Calculated properties

| Formula | Space group | Case | Functional | Remark | V/N [Å³ per atom] | lab value |
|---|---|---|---|---|---|---|
| rubidium copper gold oxide Rb2CuAuO4 | Amm2 | - | DFT-PBEsol | - | 20.5 | - |
| strontium silver oxide SrAg2O2 | I41/amd | - | LDA+U | - | 15.6 | - |
| OsGa3 intermetallic | P42/mnm | at 9 GPa | DFT-PBEsol | - | 16.7 | - |
| copper yttrium scandium nitride CuY2ScN | P4/mmm | - | vdW-DF2 | - | 20.9 | - |
| mercury zinc cadmium selenide HgZnCdSe3 | Cc | - | PET-OMat-S (machine-learned potential) | - | 27.9 | - |
| B1 PbSe | - | at 6 GPa | PET-MAD-S 1.6 (machine-learned potential) | - | 26.8 | PbSe (Fm-3m) at ambient pressure: volume 28.45 Å³/atom (120 K, diffraction) |
| hafnium zirconium niobium nitride HfZrNbN3 | P-6m2 | - | DFT-r2SCAN | - | 11.4 | - |
| Na3SbS4 | P-43m | - | DFT-HSE06 | - | 28.9 | Na3SbS4 (P-421c): volume 23.39 Å³/atom (diffraction) |
| V4Ni | Fmmm | - | DFT-r2SCAN | - | 12.7 | - |
| zirconium titanium vanadium oxide Zr2Ti3VO2 | Imm2 | - | r2SCAN+D3(BJ)+SOC | - | 14.1 | - |
| lithium gold sulfide LiAuS | Cmcm | - | DFT-r2SCAN | doubtful: it relaxed to a cell whose proportions differ from the given one's by over 8% | 20.4 | LiAuS (Fddd): volume 18.69 Å³/atom (153 K, diffraction) |
| ZnAlAsSe | R3m | - | DFT-HSE06 | - | 23.0 | - |
| SnSi3O8 | Cmmm | - | rigid-ion Morse (force field) | - | 9.2 | - |
| Nb3Zn2 intermetallic | I4/mmm | - | MACE-MPA-0 (machine-learned potential) | - | 17.1 | - |
| SrSbNO2 | Ima2 | - | mBEEF | - | 13.3 | - |
| indium gallium aluminum antimonide InGaAl2Sb4 | P-42m | - | OFR2 | - | 30.1 | - |
| CoPt3 | Pm-3m | - | DFT-r2SCAN | - | 14.5 | volume 14.06 Å³/atom (diffraction) |
| RbNa2TeH | P4/mmm | - | DFT (LDA) | - | 24.8 | - |
| Au7Sn intermetallic | Fm-3m | - | DFT-r2SCAN | - | 18.2 | - |
| AuPS2 | Pm | biaxial ε_∥ = +2%, (100) plane | r2SCAN+D4 | - | 22.7 | - |
| SrPt3Ga2 | P6/mmm | - | SCAN | - | 17.8 | - |
| zinc oxide ZnO | - | uniaxial [11-20] strain of +2% | Tersoff (force field) | - | 11.8 | unstrained ZnO (P63mc): volume 11.90 Å³/atom (293 K, diffraction) |
| cesium potassium zinc arsenide Cs2K2ZnAs2 | R-3m | - | DFT (LDA) | - | 37.1 | - |
| O1-NiO2 | P-3m1 | - | DFT (LDA) | doubtful: it relaxed to a cell whose proportions differ from the given one's by over 8% | 9.2 | - |